DFT results

HSE06 run on GeO2 (I-4m2) finished: calculated E_g^dir = 5.740 eV [experiment: GeO2 (rutile, P42/mnm): band gap 4.68 eV (10 K, optical absorption)]
PBEsol run on CoRuVSi3 (R3m), ε_biax = +1% in the (0001) plane (remark: without LO-TO splitting) finished: maximum zone-center phonon frequency (no LO-TO splitting) = 352 cm-1